Within HSE06@PBE, PbZnPF (space group P4/nmm) is found to have a theoretical VBM–CBM gap of 0.7 eV. The (010) surface of Ga3P2As (space group Cm) (11.7 Å film) was studied in PBE0@PBE, where its theoretical VBM–CBM gap equals 2.3 eV. Within HSE06@PBE, a sheet of B4N3P (space group R-3m) (1 layer) is found to have a theoretical VBM–CBM gap of 4.4 eV. Within LDA, the (010) surface plane of Ti<sub>3</sub>Cr<sub>3</sub>S (space group Cm) (3.8 Å thick film) (remark: doubtful) is found to have a theoretical VBM–CBM gap of 0.0 eV. Within PBE, Pb<sub>5</sub>S<sub>3</sub>SeTe (space group R3m) is found to have a theoretical VBM–CBM gap of 0.4 eV. Within PBE, MgCd3O4 (space group Amm2) is found to have a theoretical VBM–CBM gap of 0.2 eV. CaCdF<sub>4</sub> (space group P4/mmm) was studied in HSE06@PBE, where its theoretical VBM–CBM gap equals 6.1 eV. Within LDA, a (110) film of SiS<sub>2</sub> (silicon disulfide) (thickness ~10 Å, Se replacing the outermost S atoms) is found to have a theoretical VBM–CBM gap of 2.0 eV. A sheet of Sc<sub>2</sub>Te<sub>3</sub> (scandium(III) telluride) (space group R-3m) (2L) was studied in HSE06, where its theoretical VBM–CBM gap equals 1.0 eV. The (11-20) surface plane of PbCdSeTe (space group R3m) (8.5 Å thick film) was studied in MS2, where its theoretical VBM–CBM gap equals 1.2 eV. Experimentally, bulk TiO2 (rutile, P42/mnm) has a band gap of 3.05 eV. Within PBE+U, the (100) surface plane of rutile titanium dioxide (space group P4<sub>2</sub>/mnm) (9.2 Å thick film) is found to have a theoretical VBM–CBM gap of 2.8 eV. MgHfTiO<sub>5</sub> (space group Amm2) was studied in PBE, where its theoretical VBM–CBM gap equals 3.1 eV.